Computed values

compound & symmetry & system & theory & remark & calculated band gap E_g [eV] & experiment \\
\hline
CaGa2Se2Te2 & #66 & - & HISS & - & 2.09 & - \\
Mg2CdHgTe4 & #156 & - & DD-r²SCANH & - & 1.44 & - \\
ThSF2 & Pmmn & - & HSE & - & 3.99 & - \\
ZnB2O4 & #15 & - & GGA-PBEsol & - & 4.43 & - \\
MgAl2Te4 & #82 & - & DD-RSH-CAM & - & 3.25 & - \\
InGa4As2P3 & #160 & - & DD-r²SCANH & - & 1.64 & - \\
Sr2AgAuO4 & #12 & - & DD-r²SCANH & - & 1.68 & - \\
ordered AlTe0.5Se0.5 & #160 & - & PBEsol+D3 & - & 0.90 & - \\
BaAu2HfSe3S & #1 & at the lattice parameters of BaAg2HfSe3S & DD-RSH-CAM & - & 1.39 & - \\
Ba2HFI2 & P-4m2 & - & r²SCAN & - & 4.08 & - \\
Ta3Ir2In3 & #189 & - & HISS & - & 0.00 & - \\
wurtzite BeS & P63mc & +0.75% biaxial strain in the (11-20) plane & DFT-LDA & - & 3.29 & unstrained BeS (F-43m): band gap = 5.5 eV \\
Ti2Zr2BiSb & #63 & - & HSEsol & - & 0.00 & - \\
Cs2RbTlCl4 & I4/mmm & +2% uniaxial strain along [001], other dimensions held & r²SCAN0 & - & 5.97 & - \\
thortveitite-type Y2Si2O7 & - & +2% biaxial strain parallel to (001) & HISS & - & 7.18 & - \\
alpha-SnS & Pnma & +3% biaxial strain in the (100) plane, other dimensions held & DD-RSH-CAM & doubtful: the result may owe much to the strain of another method's geometry & 1.81 & unstrained SnS (alpha-SnS, orthorhombic Pnma): band gap = 1.05 eV \\